HSE run on Sr2CuO3 (space group Immm), +1% uniaxial strain along [001] finished: calculated energy gap = 0.00 eV [measured: unstrained Sr2CuO3 (Immm): optical gap = 1.5 eV (roughly, the absorption edge, at an unstated temperature)]
AM05 run on FeCr2SnO6 (space group R3) finished: calculated energy gap = 0.00 eV
HSE run on CsAuTe2Se (space group C2/c) finished: calculated energy gap = 1.34 eV
r2SCAN+rVV10 run on Mg3NiO4 (space group Pm-3m), -1.5% uniaxial strain along [110] finished: calculated energy gap = 2.78 eV
HSE run on Rh2O3(II)-type gallium oxide, -1% biaxial strain in the (100) plane finished: calculated energy gap = 4.41 eV [measured: unstrained Ga2O3 (β, C2/m): band gap = 4.85 eV]
evGW0@r2SCAN run on ZnCdGa4O8 (space group C2/m), +1.2% shear strain between [001] and [010] finished: calculated energy gap = 2.98 eV
HSE run on Al7As2Sb5 (space group R3m) finished: calculated energy gap = 1.12 eV
HSE12s run on NiPdZn2As2 (space group P-4m2), +0.75% uniaxial strain along [100] finished: calculated energy gap = 0.00 eV
r2SCAN0 run on KLi2Bi (space group R-3m) finished: calculated energy gap = 1.56 eV
r²SCAN run on Bi4P2Se3S (space group Cm) finished: calculated energy gap = 0.33 eV
TASK run on Cs4STe (space group R-3m) finished: calculated energy gap = 4.30 eV
HSE run on CaZnAgGa (space group F-43m) finished: calculated energy gap = 0.00 eV
TM run on K4H2SeSI2 (space group Pm) finished: calculated energy gap = 3.45 eV
r²SCAN run on Y3TaN4 (space group Cmmm), on the lattice of Sc3TaN4 finished: calculated energy gap = 0.00 eV
HSE run on chalcopyrite magnesium silicon arsenide finished: calculated energy gap = 1.81 eV [measured: band gap = 1.83 eV]
HSE03 run on K2PdH6 (space group Fm-3m), on the lattice of Rb2PdH6 finished: calculated energy gap = 4.30 eV
TM run on CdHgZn2S4 (space group P3m1) finished: calculated energy gap = 0.85 eV
DFT-LDA run on La2ScInO6 (space group R-3) finished: calculated energy gap = 4.38 eV
vdW-DF3-opt1 run on Ge (germanium) (space group I4/mmm) finished: calculated energy gap = 0.00 eV
GGA-PBEsol run on WHfMoO6 (space group P312) finished: calculated energy gap = 0.00 eV
HSE run on CoCuTi2 (space group Imm2) finished: calculated energy gap = 0.00 eV
HSE run on Ta2MoPd (space group Fm-3m), on the lattice of Hf2MoPd finished: calculated energy gap = 0.00 eV
GGA-PBEsol run on hcp Ru (space group P63/mmc), +2% uniaxial strain along [1-100], other dimensions held finished: calculated energy gap = 0.00 eV [measured: unstrained Ru (P63/mmc): band gap = 0 eV (a metal, no gap)]
BLYP run on PoAlGaO4 (space group I-4m2) finished: calculated energy gap = 1.05 eV
DFT-LDA run on GeSi7 (space group P-43m), -1.2% uniaxial strain along [111] finished: calculated energy gap = 0.18 eV
GGA-PBEsol run on W2AlC (space group Cm) finished: calculated energy gap = 0.00 eV
TASK run on zincblende gallium nitride, at 12 GPa finished: calculated energy gap = 3.11 eV [measured: GaN (zinc-blende, F-43m) at ambient pressure: band gap = 3.27 eV (approximate value)]
GGA-PBEsol run on SnGe (space group R-3m), at 2 GPa finished: calculated energy gap = 0.00 eV
rev-vdW-DF2 run on SnGeBi2Te5 (space group R3m), +2.4% uniaxial strain along [1-100], other dimensions held finished: calculated energy gap = 0.19 eV
MS-PBEl run on γ''-NbNi3, +1% uniaxial strain along [001] finished: calculated energy gap = 0.00 eV
HSE run on Sc4Pt3 (space group R-3m) finished: calculated energy gap = 0.00 eV
HISS run on SrNiAuCd (space group R3m), +4.5% biaxial strain in the (11-20) plane finished: calculated energy gap = 0.00 eV